| crystal | symmetry | case | functional | calculated energy gap [eV] | lab value |
|---|---|---|---|---|---|
| KLi2BN2 | I4/mmm | +1.5% biaxial strain in the (110) plane | GW (G₀W₀@PBE) | 5.20 | - |
| ordered BiBr1.5I1.5 | - | two-dimensional crystal, +1.2% uniaxial strain in its plane, at right angles to a shortest lattice vector | HSE06@PBE | 3.42 | - |
| scheelite-type NaO4I | I4_1/a | - | HSE06@PBE | 3.93 | - |
| half-Heusler MnNiSb | - | - | DFT (PBEsol) | 0.00 | band gap 0 eV (C1_b half-Heusler, metallic, no gap) |
| hexagonal diamond Si | P63/mmc | - | DFT (LDA) | 0.31 | band gap 1.2 eV (4-layer polytype, optical transmission) |
| Al2Te3 | P-3m1 | -1.2% uniaxial strain along [11-20] | PBE+D3(BJ) | 0.00 | unstrained Al2Te3 (phase not stated): band gap 2.5 eV |
| CrNbS4 | - | two-dimensional crystal, on the lattice of CrNbSe4 | HSE03 | 0.00 | - |
| ordered Ge0.25Si0.75C | P3m1 | on the lattice of SnSi3C4 | TASK | 2.73 | - |
| fluorite-type yttrium dihydride | - | - | DFT (LDA) | 0.00 | - |
| NaAlSiO4 | P63 | - | HSE06@PBE | 5.71 | - |
| RuNiCu | Fmm2 | at 15 GPa | DFT (PBE) | 0.00 | - |
| zincblende cadmium telluride | F-43m | +1% uniaxial strain along [001] | DFT (r2SCAN) | 1.13 | unstrained CdTe (β, F-43m): band gap 1.44 eV (300 K) |
| ordered ZrS0.5Se0.5Te | P3m1 | +6.75% shear strain between [11-20] and [1-100] | DFT (LDA) | 0.00 | - |
| WC-type zirconium monotelluride | - | - | DFT (PBE) | 0.00 | - |
| hafnium tetrachloride | P2/c | - | PBE+D3(BJ) | 3.96 | - |
| VNbS4 | Cmmm | - | DFT (LDA) | 0.00 | - |
| cadmium metastannate | C2/m | +2.4% uniaxial strain along [010], other dimensions held | TPSS | 0.86 | unstrained CdSnO3 (Pnma): optical gap 3.0 eV (at an unstated temperature) |
| WSnS4 | P-3m1 | - | DFT (LDA) | 0.00 | - |
| Sn2GeSiO8 | I-4 | +1.6% biaxial strain in the (110) plane, other dimensions held | PBE+D3(BJ) | 1.18 | - |
| ordered AlP0.25As0.75 | Cm | Cm order with 42% unlike pairs | HSE06@PBE | 2.11 | - |
| Pb3Sn2TiO9 | Pm | +0.8% biaxial strain in the (001) plane | DFT (PBEsol) | 1.68 | - |
| LuTa3O9 | P21/m | -2.25% biaxial strain in the (100) plane, other dimensions held | LAK | 4.32 | - |
| Fe3Co2Pd | P4/mmm | - | WC | 0.00 | - |
| sodium hydrogen difluoride | R-3m | -2.4% uniaxial strain along [0001] | HSE06@PBE | 9.01 | - |
| Pb3Zr2TiO9 | Amm2 | - | DFT (PBEsol) | 2.63 | - |
| TaHfC2 | P-6m2 | - | DFT (LDA) | 0.00 | - |
| γ-GaSe | R3m | +1.6% biaxial strain in the (0001) plane | PBEsol+D3(BJ) | 0.29 | unstrained GaSe (R3m): band gap 2.0 eV |
| rhombohedral Ba2BiSbO6 | - | - | PBE+D3 | 1.48 | - |
| Al2O3 | C2/m | on the lattice of Ga2O3 | DFT (PBE) | 3.40 | unstrained Al2O3 (θ, C2/m): band gap 7.4 eV |
| PbSiCSn | R3m | at 3 GPa | DFT (r2SCAN) | 0.00 | - |
| ScSn2NbO6 | P4/mmm | - | DFT (PBE) | 1.06 | - |
| AgCu3Ni2Sn2 | Pmm2 | -0.75% uniaxial strain along [100] | vdW-DF-C09 | 0.00 | - |